Formula & Symmetry & Case & observed & Theory & Remark & Highest optical phonon frequency at Γ [1/cm] \\
\hline
Pb$_{2}$SnS$_{3}$ & I4/mmm & - & - & PBEsol & without LO-TO splitting & 200 \\
cubic perovskite cesium calcium fluoride & Pm-3m & - & - & PET-OMAD-S (machine-learned potential) & without LO-TO splitting & 361 \\
rock-salt tantalum monocarbide & - & under biaxial strain of +1.6% in the (001) plane & - & PBE & without LO-TO splitting & 567 \\
LiRuAl$_{2}$ & Fm-3m & - & - & LDA & without LO-TO splitting & 457 \\
TaMo$_{2}$CN$_{2}$ & P3m1 & - & - & PET-MAD-S 1.6 (machine-learned potential) & without LO-TO splitting & 683 \\
calcium cyanamide & R-3m & with the lattice vectors of CdCN$_{2}$ & unstrained CaCN2 (R-3m): highest zone-centre phonon = 2031 cm⁻¹ (powder, IR absorption) & PBEsol & without LO-TO splitting & 2138 \\
WTaGe$_{2}$Si$_{2}$ & P4mm & - & - & MACE-MPA-0 (machine-learned potential) & without LO-TO splitting & 305 \\
lithium antimonide & Fm-3m & under biaxial strain of -0.8% in the (001) plane & - & PBEsol & without LO-TO splitting & 347 \\
diamond (carbon) & - & 10 GPa & C (diamond, Fd-3m) at ambient pressure: highest zone-centre phonon = 1332 cm⁻¹ (single crystal, T2g, Raman) & PBEsol & without LO-TO splitting & 1337 \\
ordered Cd$_{0.5}$Hg$_{0.5}$S & P-4m2 & - & - & PBEsol & without LO-TO splitting & 279 \\
kotulskite (PdTe) & P63/mmc & - & - & rev-vdW-DF2 & without LO-TO splitting & 165 \\
ordered In$_{0.5}$Ga$_{0.5}$N & R3m & uniaxially strained by +3.6% along [0001] & - & PBEsol & without LO-TO splitting & 614 \\
beta-Sn & I41/amd & +0.8% biaxial strain in the (001) plane & unstrained Sn (β-Sn, I41/amd): highest zone-centre phonon = 132.5 cm⁻¹ (Γ5 mode, neutron scattering) & PBEsol & without LO-TO splitting & 128 \\
SrGaSnH & P3m1 & +1.6% biaxial strain in the (0001) plane & - & r2SCAN & without LO-TO splitting & 1262 \\
B20 ruthenium monosilicide & - & - & - & PET-OMAD-S (machine-learned potential) & without LO-TO splitting & 434 \\
TaMoN$_{2}$ & P6$_{3}$/mmc & - & - & PET-OMat-S (machine-learned potential) & without LO-TO splitting & 655 \\